Calculated properties

zinc-blende GaN by PBE -> volume 12 Å³/atom; vs experimental value: GaN (P63mc): volume 11.52 Å³/atom (diffraction)
Ag2CdMnCl6 (#146) by HSE03 -> computed band gap 3.2 eV